Computed values

Compound & Symmetry & System & Functional & Remark & Result & observed \\
\hline
Ta$_3$Si$_2$ & P4/mbm & - & PET-OMAD-S (machine-learned potential) & - & atomic volume 15.4 A^3/atom & - \\
Si$_3$Ge$_2$Sn & Cm & P replacing Ge (next to 1 Ge, 1 Si and 2 Sn), sublattice concentration 1/12 & r2SCAN meta-GGA & - & lattice constant a 13.34 Å; b-axis length 4.004 Å; c-axis lattice parameter 5.712 Å; average distance from the dopant site to its 4 nearest neighbors 2.484 Å; relative change in volume per atom -0.723 % & - \\
MgMnSn & P4/nmm & Cd substituting for Mg, 1 in 8 & DFT (PBEsol) & - & density of states within about 0.4 eV of the Fermi energy 0.649 states/eV per atom; spin polarization ratio near the Fermi energy -22.49 %; total spin moment per cell 18.59 Bohr magnetons; maximum site-projected spin moment 2.507 Bohr magnetons & - \\
B-Ta2O5 & C2/c & Au substituting for Ta, 1 in 12 & DFT (PBEsol) & - & computed largest E$_g$ near the Fermi energy 1.345 eV; computed E$_{gap}$ (HOMO-LUMO) 1.345 eV & undoped Ta2O5 (Amm2): band gap 4.0 eV (powder, diffuse reflectance) \\
Fe3Ir & Pmmn & - & MS-PBEl & doubtful: it includes the strain energy of another functional's geometry & formation energy per atom 0.04 eV per atom & - \\
Zr3Pt3ZnAl2 & - & (010) film, about 12 Å thick ({10-10} on the underlying hexagonal axes) & HSE06 hybrid DFT & - & computed electronic band gap 0.00 eV & - \\
ZnHg$_2$S$_3$ (010) surface & Cmc2$_1$ & 10.5-Å-thick slab & r2SCAN meta-GGA & - & electron affinity (EA) 4.68 eV & - \\
TaFeSr$_2$O$_6$ (010) surface & P2$_1$/c & 8.4-Å-thick slab & MACE-MPA-0 (machine-learned potential) & not the ground state & surface energy σ 1.11 J m-2 & - \\
MgSiO$_3$ post-perovskite & Cmcm & Pd replacing Mg, sublattice concentration 1/12 & TASK & - & total spin moment per cell 1.996 Bohr magnetons; maximum site-projected spin moment 1.341 Bohr magnetons & - \\
Ga2Al2AsSb3 & Pm & neutral Sb vacancy (site 6 of 6), 32-atom cell, from the pure elements & MACE-MPA-0 (machine-learned potential) & - & defect formation energy 2.36 eV & - \\
Th3P4-type Gd$_3$S$_4$ & - & - & SCAN+rVV10 & - & density of states within about 0.4 eV of the Fermi energy 1.139 states/eV per atom; spin polarization ratio near the Fermi energy -42.77 %; maximum site-projected spin moment 6.937 Bohr magnetons & - \\
Cu2ZnSiS4 & Pmn21 & I substituting for S (site 1 of 3), 12.5% I & HSE06 hybrid DFT & - & computed largest E$_g$ near the Fermi energy 1.080 eV; computed E$_{gap}$ (HOMO-LUMO) 0.514 eV; total spin moment per cell 1 Bohr magnetons; maximum site-projected spin moment 0.263 Bohr magnetons & undoped Cu2ZnSiS4 (orthorhombic, wurtzite-derived, Pmn21): band gap 3.04 eV \\
LaYGe3 & Cmcm & (001) surface, 4.0 Å film & r2SCAN meta-GGA & - & mean nearest-neighbour distance 2.760 Å; vertical distance between the film's topmost and bottommost nuclei 2.375 Å; minimum interatomic distance 2.550 Å & - \\
ZnCuY$_2$As$_2$O$_2$ & P-4m2 & Ga replacing Zn, sublattice concentration 1/4 & DFT (PBEsol) & - & energy of substitution -0.15 eV & - \\
Heusler AlNi$_2$Hf & Fm-3m & neutral vacancy on the Al sublattice, 32 atoms per supercell & HSE06 hybrid DFT & - & density of states within about 0.4 eV of the Fermi energy 0.467 states/eV per atom & - \\
PtSn$_2$NbS$_8$ & P2/m & free-standing 2D crystal, 2 layers thick & vdW-DF2 & - & cleavage energy E$_{cl}$ 0.22 J m-2 & - \\
Sc$_6$SbS$_4$ & P2$_1$/m & Bi replacing Sb, sublattice concentration 1/4 & N12 & doubtful: it includes the strain energy of another functional's geometry & energy of substitution 0.74 eV & - \\
kieserite-type H$_2$MnSeO$_5$ & - & neutral vacancy on the Mn sublattice, vs. pure elements, 36 atoms/cell & r2SCAN meta-GGA & not the ground state & defect formation energy 4.83 eV & - \\
W$_3$ZrHf$_2$N$_6$ & P3 & - & r2SCAN meta-GGA & - & atomic volume 11.6 A^3/atom & - \\
Sc2NiAl4Si2 & - & (001) film, about 9 Å thick (on the ordered crystal's own axes) & optB88-vdW & - & work function 3.46 eV & - \\
LaSc2Ni & P4/mmm & - & r2SCAN meta-GGA & - & density of states within about 0.2 eV of the Fermi energy 1.106 states/eV per atom; ⟨v$_F$⟩ 3.300 10⁵ m/s & - \\
K2MnI5 & I4mm & - & DFT (PBEsol) & - & maximum site-projected spin moment 3.770 Bohr magnetons & - \\
Sn$_4$AuCo$_2$ & R-3m & - & MACE-MPA-0 (machine-learned potential) & - & elastic modulus C$_{44}$ 41.82 GPa; ν$_H$ 0.317; speed of sound (longitudinal, polycrystalline) 4.036 km s⁻¹; S-wave velocity of the polycrystalline material 2.089 km s⁻¹; Debye temperature Θ$_D$ from the average sound velocity 257.2 K & - \\
Fe$_3$MnTe$_4$ & P-43m & - & r2SCAN meta-GGA & not the ground state & magnetization M 1.82 μB per atom & - \\
Au$_2$YSi$_2$ & I4/mmm & Sn replacing Si, sublattice concentration 1/10 & rMS-RPBEl & - & density of states within about 0.4 eV of the Fermi energy 0.237 states/eV per atom & - \\
Ag2Cu3 & P4/mmm & (100) surface, 4.2 Å film & DFT-LDA & - & work function 4.65 eV & - \\
Cr$_3$Hf$_3$AsP$_2$ & P-62m & - & PBEsol+DMFT & - & maximum dynamically screened moment of a d shell in the paramagnetic state 0.421 Bohr magnetons; highest instantaneous on-site magnetic moment of the d electrons 1.968 Bohr magnetons; mass enhancement m*/m 1.371 & - \\
VTeSe$_4$ & P-1 & - & r²SCAN+D3(BJ) & - & formation energy per atom -0.34 eV per atom & - \\
GaIn$_7$P$_7$Sb & Cm & neutral Sb antisite on the P site (site 5 of 7), 32 atoms per supercell & HSE06 hybrid DFT & - & computed largest E$_g$ near the Fermi energy 0.548 eV; computed E$_{gap}$ (HOMO-LUMO) 0.548 eV & - \\
B$_2$CS (110) surface & I-42d & 5.8-Å-thick slab & r²SCAN+rVV10 & - & valence band maximum below the vacuum level 5.41 eV & - \\
HfOsP & P31m & neutral Os-on-Hf antisite, 27-atom cell, from the pure elements & MS-B86bl & doubtful: it includes the strain energy of another functional's geometry & defect formation energy 3.31 eV & - \\
ScYAs (100) surface & P4/nmm & 10.2-Å-thick slab & r2SCAN meta-GGA & - & mean nearest-neighbour distance 2.879 Å; vertical distance between the film's topmost and bottommost nuclei 8.665 Å; minimum interatomic distance 2.780 Å & - \\